Task: estimate the r²SCAN result for Cu24Al5 [I-43m].
Answer: incompressibility 152 GPa

Q: What does r²SCAN give for Cr6CN2 [P-31m]?
A: The incompressibility is 171 GPa.

Task: estimate the r2SCAN+U+rVV10 result for CsMn4Cl9 [I4_1/a].
Answer: incompressibility 23 GPa

Q: What does r²SCAN give for ScTi2N3 [Immm]?
A: The incompressibility is 266 GPa.

Q: What does r²SCAN give for LiSr4Si4N8F [P4nc]?
A: The incompressibility is 132 GPa.

Q: What does r2SCAN+U+rVV10 give for α-Cu3V2O8 [P-1]?
A: The incompressibility is 89 GPa.
Experimentally, it has a bulk modulus of 52 GPa (high-pressure synchrotron X-ray diffraction).

Q: What does r2SCAN+rVV10 give for OsSbS [P2_1/c]?
A: The incompressibility is 165 GPa.

Q: What does r2SCAN+U give for ZnCo3Fe8O16 [P1]?
A: The incompressibility is 190 GPa.

Task: estimate the r²SCAN result for Ca2RhIrO6 [P2_1/c].
Answer: incompressibility 185 GPa

Task: estimate the r²SCAN result for Hf3AlC [Cmcm].
Answer: incompressibility 151 GPa

Task: estimate the r2SCAN+rVV10 result for Au2SnTeS2 [Imm2].
Answer: incompressibility 42 GPa

Task: estimate the r²SCAN result for BaGa12O19 [P6_3mc].
Answer: incompressibility 186 GPa

Q: What does r²SCAN give for Ag2InGaS4 [I-4]?
A: The incompressibility is 63 GPa.

Q: What does r²SCAN give for Nb5Si3B [P6_3/mcm]?
A: The incompressibility is 213 GPa.

Task: estimate the r2SCAN+U result for Zn16NbW7O32 [C2].
Answer: incompressibility 93 GPa

Task: estimate the LDA result for hexagonal NbSi2.
Answer: incompressibility 193 GPa
Measurements on NbSi2 (P6222) find a bulk modulus of 191.5 GPa (single crystal, resonant ultrasound spectroscopy).

Task: estimate the r2SCAN+rVV10 result for La7Ru3 [Pnma].
Answer: incompressibility 42 GPa

Q: What does r²SCAN give for La2Zr2O7 [Fd-3m]?
A: The incompressibility is 170 GPa.
In the lab, it shows a bulk modulus of 171 GPa (pyrochlore, 298 K, value for fully dense material, ultrasonic pulse-echo).

Q: What does r²SCAN give for Zr4AuIn3 [P4/mmm]?
A: The incompressibility is 108 GPa.

Q: What does r²SCAN give for Na4Sn3S8 [C2/c]?
A: The incompressibility is 31 GPa.

Q: What does r²SCAN give for CsGd2CuS4 [Cmcm]?
A: The incompressibility is 56 GPa.

Task: estimate the r²SCAN result for Sr6SnO8 [Fm-3m].
Answer: incompressibility 92 GPa

Q: What does r2SCAN+U give for SrPbTi2O6 [Amm2]?
A: The incompressibility is 111 GPa.

Task: estimate the PBEsol result for Hf5Si3N [P6_3/mcm].
Answer: incompressibility 175 GPa